Simulation summary

| compound | symmetry | system | functional | remark | computed E_gap [eV] | measured |
|---|---|---|---|---|---|---|
| monoclinic Cd2Mg3Zn5Te10 (cadmium magnesium zinc telluride) | Pm, No. 6 | - | HSE06 | - | 2.09 | - |
| Cu3In2AlO6 (copper indium aluminum oxide) | - | film with its surfaces parallel to the (100) planes, about 14 Å thick (on the ordered crystal's own axes), with S for the outermost O | PBEsol | - | 0.00 | - |
| hexagonal Cs3CuS (cesium copper sulfide) | P63/mmc, No. 194 | - | HSE06 | - | 2.32 | - |
| tetragonal CoCu2 intermetallic | I4/mmm, No. 139 | (110) slab, 5.2 Å film | revPBE | - | 0.00 | - |
| CsCNS | - | (100) film, about 8 Å thick, with Te for the outermost S | HSE06@PBE | - | 4.34 | - |
| AgPb intermetallic | - | film with its surfaces parallel to the (110) planes, about 13 Å thick, with Au for the outermost Ag | PBE | - | 0.00 | - |
| trigonal Sr3TaNb2O9 (strontium tantalum niobium oxide) | P-3m1, No. 164 | - | PBEsol | - | 0.00 | - |
| monoclinic WNbGe2Si2 | Cm, No. 8 | (010) slab, 6.6 Å film | r²SCAN+rVV10 | - | 0.00 | - |
| monoclinic TiSc2SiO7 | Cm, No. 8 | (010) slab, 13.1 Å film | PBE | - | 3.74 | - |
| rhombohedral Ga2AlInO6 (gallium aluminum indium oxide) | R3, No. 146 | - | PBE0@PBE | - | 4.71 | - |
| ScInGa2O6 | P-3m1 | (10-10) surface, 5.7 Å film | PBEsol | - | 2.10 | - |
| monoclinic SnPtS4 (tin platinum sulfide) | P2/m, No. 10 | - | PBE0@PBE | - | 1.91 | - |
| monoclinic In3PAsSb | Cm, No. 8 | - | r2SCAN | doubtful: the gap is so narrow that the bands may be crossed or inverted | 0.10 | - |
| hexagonal LiBaBi intermetallic | P-62m, No. 189 | (10-10) slab, 14.5 Å film | LDA | - | 0.50 | - |
| monoclinic Pb2O3 (lead oxide) | P21/c, No. 14 | - | HSE06@PBE | - | 1.78 | - |
| monoclinic Ba2LaNbO6 (barium lanthanum niobium oxide) | C2/m, No. 12 | - | HSE06@PBE | - | 5.04 | - |
| PbTe (lead telluride) | - | two-dimensional structure | revPBE | - | 1.24 | - |
| orthorhombic AlGaN2 (aluminum gallium nitride) | Pmc21, No. 26 | - | r2SCAN | - | 3.56 | - |
| rhombohedral NbTaLiNaO6 | R3, No. 146 | - | GW (G0W0@PBEsol) | - | 4.85 | - |
| cuprite-type Ag2O | Pn-3m | - | HSE06+D3(BJ)-ATM | - | 1.29 | band gap = 1.2 eV |
| 3R-WS2 | - | - | HSE06 | - | 1.47 | optical gap = 2.07 eV (3R) |
| Mg5CdSSe2Te3 | Cm | - | HSE06@PBE | - | 2.13 | - |
| trigonal K2O (potassium oxide) | P-3, No. 147 | - | HSE06@PBE | - | 3.17 | - |
| Cs2TeI6 | Fm-3m | (111) surface, 20.1 Å film | LDA | - | 1.31 | bulk Cs2TeI6 (Fm-3m): band gap = 1.5 eV (powder, 300 K, UV-vis absorption) |
| monoclinic Mo5Se7Te3 | Cm, No. 8 | two-dimensional structure, 1 layer | rev-vdW-DF2 | - | 1.45 | - |
| matlockite-type BaFCl | - | (100) slab, 8.9 Å film | rev-vdW-DF2 | - | 4.89 | - |
| orthorhombic PbO (lead oxide) | Pmn21, No. 31 | two-dimensional structure, 1 layer | HSE06@PBE | - | 3.16 | PbO (P4/nmm): band gap = 1.94 eV (an indirect gap, at 300 K, by optical absorption, on a single crystal) |
| zinc-blende CdSe | - | (110) slab, 10.7 Å film | HSE06 | - | 2.19 | bulk CdSe (zincblende, F-43m): band gap = 1.7 eV (300 K) |
| ZrSn2SeS5 | - | sheet | HSE03 | - | 1.41 | - |
| orthorhombic Bi2SnSe2S | Imm2, No. 44 | - | SCAN | - | 0.00 | - |
| tetragonal Li5LaSi4 (lithium lanthanum silicide) | P4/m, No. 83 | - | r²SCAN+D3(BJ) | - | 0.00 | - |
| rhombohedral LiScS2 (lithium scandium sulfide) | R-3m, No. 166 | - | PBEsol | - | 1.40 | - |